Calculated properties

We ran r2SCAN on Mg5MnPt6 [Immm] and found that its average volume per atom is 15.4 Å3/atom. When RuPt₂ [I4/mmm] is calculated with PET-OMAD-S (machine-learned potential), the average volume per atom is 14.4 Å3/atom. We ran HSE06 on NaO₂Br [P2₁/c] and found that its average volume per atom is 18.0 Å3/atom. We ran PET-OMAD-S+D3(BJ) (machine-learned potential) on Ga₂Te₅ [C2/m] and found that its average volume per atom is 28.1 Å3/atom. We ran EAM (force field) on TiMo [Pmmn] and found that its average volume per atom is 16.6 Å3/atom. When CuFeCoSnGe [Pmma] is calculated with PBEsol, the average volume per atom is 13.8 Å3/atom. We ran MACE-MPA-0+D3(BJ) (machine-learned potential) on M-YTaO₄ and found that its average volume per atom is 12.4 Å3/atom. Experimentally, YTaO4 (P2/c) has a volume of 12.25 Å³/atom (diffraction). We ran MACE-MPA-0 (machine-learned potential) on Al₅As₃PSb [Cm] and found that its average volume per atom is 23.8 Å3/atom.